* Cl₂IK (P6₃/mmc, no. 194): PBEsol V/N 41.2 Å^3/atom [expt.: Cl2IK (P21/c): volume 33.47 Å³/atom (diffraction)]